First-principles data

hexagonal diamond Si, ε_biax = +2% in the (0001) plane | SCAN | computed band gap 0.63 eV; vs measured: unstrained Si (4-layer polytype, P63/mmc): band gap 1.2 eV (optical transmission)
NaCl-type SrSe, ε_biax = -1.5% in the (001) plane | HSE06@PBE | computed band gap 3.00 eV; vs measured: unstrained SrSe (NaCl type, Fm-3m): optical gap 3.73 eV (300 K, absorption edge)